Computed values

At the PBEsol level, TiNbMo₄ (space group #10) (remark: doubtful: it includes the strain energy of another functional's geometry) shows a formation energy of -0.11 eV/atom.
Measurements on CdF2 (Fm-3m) find a band gap of 8.0 eV (approximate value). At the LDA level, cadmium fluoride (space group #164) shows a calculated band gap of 2.24 eV.
At the PBEsol level, gold monosulfide (space group #216) shows a density of 8.834 g/cm³, a mean distance to the nearest neighbour of 2.409 Å, a lattice constant a of 5.563 Å and a shortest distance from Au to another atom of 2.409 Å.
At the AM05 level, Sr3Hf3Al16 (space group C2/m) (remark: doubtful: it includes the strain energy of another functional's geometry) shows a formation energy of -0.13 eV/atom.
According to HSE06@PBE, Cs2TaNbO6 (space group Pmm2) (-3.6% biaxial strain in the (001) plane, other dimensions held) has a calculated band gap of 3.95 eV.
According to PBE, barium tritelluride (space group #113) (under uniaxial strain of +2.4% in the [100] direction) has a lowest optical phonon at the zone centre (negative if imaginary) of 26.67 cm⁻¹.
At the LDA level, ordered Sn₀.₅Si₀.₅O₂ (space group #65) (-1.6% (100) biaxial strain) shows a volume of 9.4 Å³/atom.
According to PW91, ScNbMo2Fe2 (space group Imm2) has a volume of 15.4 Å³/atom.
At the PW91 level, SiPb (space group F-43m) shows a volume of 30.8 Å³/atom.
At the SCAN level, MgCu2-type ZrV₂ (+1% (110) biaxial strain, out-of-plane dimension fixed) shows a density of states within about 0.2 eV of the Fermi level of 2.045 states/eV per atom, an energy relative to the unstrained cell of 1.606 meV/atom and a mean in-plane stress, positive in tension of 2.510 GPa.
At the PBEsol level, Sc₄IrCuZn₂ (space group #166) (remark: without LO-TO splitting) shows a highest zone-center phonon frequency of 249 cm-1.
According to CHGNet 0.3.0 (machine-learned potential), LaLuAl₂O₆ (space group #146) (-0.5% (0001) biaxial strain) has an energy relative to the unstrained cell of 0.639 meV/atom and a mean in-plane stress, positive in tension of -1.912 GPa.
At the PBE level, silica (space group #33) (under uniaxial strain of -2.25% in the [001] direction) shows a longest distance from Si to its first shell of neighbours of 1.627 Å and a mean transverse strain of 0.059 %.
When HgS (F-43m) is measured, the optical gap is 0.54 eV (film, absorption edge from transmission and reflection). At the PBE+D3(BJ) level, β-mercury sulfide (space group #216) shows a calculated band gap of 0.00 eV.
According to PBEsol, TaZr₃Si₃Ge (space group #6) has a mean distance from the Zr site to its 12 nearest neighbours of 3.006 Å.
At the PBEsol level, Re₂Pt₂SnSb (space group #160) shows a density of 14.44 g/cm³, a mean distance to the nearest neighbour of 2.616 Å, a lattice constant a of 4.414 Å and a mean distance from the Re site to its 4 nearest neighbours of 2.679 Å.
At the PBE level, TiHfGe₂Si₂ (space group #5) shows a density of states within about 0.2 eV of the Fermi level of 0.352 states/eV per atom.
According to LDA, ordered CdSe₀.₅Te₀.₅ (space group #156) (-1.5% (11-20) biaxial strain) (remark: without LO-TO splitting) has a highest zone-center phonon frequency of 188 cm-1.
At the PET-OMat-S (machine-learned potential) level, TaHf₂C₃ (space group #71) shows a formation energy of -0.93 eV/atom.
At the PBE+D3(BJ) level, VW2NbS8 (space group Pmm2) (+1% uniaxial strain along [100]) shows a volume of 17.6 Å³/atom.
According to PBEsol, ordered Ta₀.₆Nb₀.₄C (space group #12) has a density of states within about 0.2 eV of the Fermi level of 0.328 states/eV per atom.
According to PBE, HfTi₂ (space group #12) (under uniaxial strain of -1.2% in the [001] direction) has a longest distance from Hf to its first shell of neighbours of 3.122 Å and a mean transverse strain of 0.383 %.
According to rev-vdW-DF2, ScGe₂BiSe₅ (space group #156) has a lattice constant a of 3.905 Å, a lattice constant c of 17.14 Å, a density of 5.827 g/cm³ and a mean distance to the nearest neighbour of 2.695 Å.
According to optB88-vdW, ordered Ta₀.₅Nb₀.₅N (space group #187) (under uniaxial strain of -1% in the [0001] direction) has an energy relative to the unstrained cell of 2.675 meV/atom and a uniaxial stress, positive in tension of -7.541 GPa.
According to PBE, ordered Hf₀.₅Ti₀.₅I₄ (space group #3) (remark: doubtful: it includes the strain energy of another functional's geometry) has a formation energy of -1.00 eV/atom.
At the PBEsol level, Ge₃As₄ (space group #227) shows a formation energy of 0.23 eV/atom.
At the GFN1-xTB (tight binding) level, AuCu₅Cl₆ (space group #146) shows a hole mass (harmonic mean over directions) of 2.500 m_e, a shear modulus (Hill average) of 9.73 GPa, a Young's modulus (Hill average) of 27.59 GPa, an elastic constant C11 of 67.74 GPa and an elastic constant C12 of 49.38 GPa.
Experiment gives TiCu (P4/mmm) a volume of 14.08 Å³/atom (diffraction). According to PBE, B2 TiCu (P4/mmm symmetry prior to optimization) has a volume of 14.7 Å³/atom.
According to PET-OMat-S (machine-learned potential), ZnCdB4H16 (space group Cmm2) (remark: without LO-TO splitting) has a highest zone-center phonon frequency of 2563 cm-1.
At the HSE06@PBE level, ordered Ge₀.₅Si₀.₅O₂ (space group #216) shows a calculated band gap of 6.03 eV.
At the GFN1-xTB (tight binding) level, ordered Ge₀.₅Si₂.₅N₄ (space group #6) (-3% (010) biaxial strain, out-of-plane dimension fixed) shows a mean electron effective mass of 0.80 m_e.
At the PBE level, Rb₂K₂PCl (space group #166) shows a formation energy of -0.73 eV/atom.